Calculated properties

DFT (PBEsol) run on K4BeP2 (space group R-3m) finished: volume = 31.3 A^3/atom; vs expt.: volume 32.36 Å³/atom (diffraction)
DFT (PBE) run on PtZn2 (space group Fm-3m) finished: single-crystal elastic constant C44 = 14.62 GPa
HSE06@PBE run on HfZrGe2O8 (space group I-4), -3% biaxial strain in the (001) plane finished: theoretical direct gap Eg,dir = 6.442 eV
revPBE run on TaW2Mo2C5 (space group P3m1), P3m1 order with 20% unlike pairs finished: DOS near EF (about ±0.4 eV) = 0.295 states/eV per atom
DFT (PBEsol) run on IrCo3Si4 (space group R3) finished: E_form = -0.70 eV per atom
DFT (PBEsol) run on CsTaSe3 (space group P63mc) finished: volume = 29.4 A^3/atom
DFT (r2SCAN) run on MnP-type iron monophosphide finished: maximum site-projected spin moment = 1.359 μ_B; vs expt.: ordered moment 0.46 μB (MnP-type orthorhombic, helimagnetic, for Fe, neutron diffraction)
DFT (PBE) run on Au9Ag2NiIn3 (space group P3m1) finished: E_form = -0.03 eV per atom